Computed values

r2SCAN+U run on Ba5Co5O14 (C2) finished: electron band mass = 9.00 m0
r2SCAN shifted to the HSE06 gap run on TiCs2P4O13 (P-1, #2) finished: principal refractive index at 589 nm (47° from b) = 1.64, index of refraction at 589 nm for light polarized 38° from the c-axis = 1.67, index of refraction at 34° to the a-axis for a wavelength of 589 nm = 1.71
r2SCAN run on IrCr4V5 (P4/mmm, #123) finished: absorption cross section per unit volume of a small sphere in water from 400 to 700 nm = 7.3 μm²/μm³, absorption cross section per unit volume of a small sphere in water from 700 to 1350 nm = 4.2 μm²/μm³
r2SCAN+U run on K2MnSO4F3 (Pbcn, #60) finished: mean atomic volume = 15.0 Å3/atom; vs experiment: volume 15.02 Å³/atom (diffraction)